Ni(IO3)2·2H2O (Pbca): calculated and measured properties

Formation energy: calculated: r²SCAN+rVV10 -0.78 eV/atom | measured: -263.9 kcal/mol for Ni(IO3)2(H2O)2, or -0.7629 eV/atom (formation enthalpy, β, 298 K)
Néel temperature: calculated: r²SCAN+rVV10 2.6 K | measured: 3.08 K (β, nuclear magnetic resonance)
Density: calculated: r²SCAN+rVV10 4.18 g/cm³ | measured: 4.01 g/cm³ (β, 298 K, pycnometry in toluene)
Volume: calculated: r²SCAN+rVV10 11.77 Å³/atom | measured: 12.26 Å³/atom (diffraction); 12.27 Å³/atom (diffraction)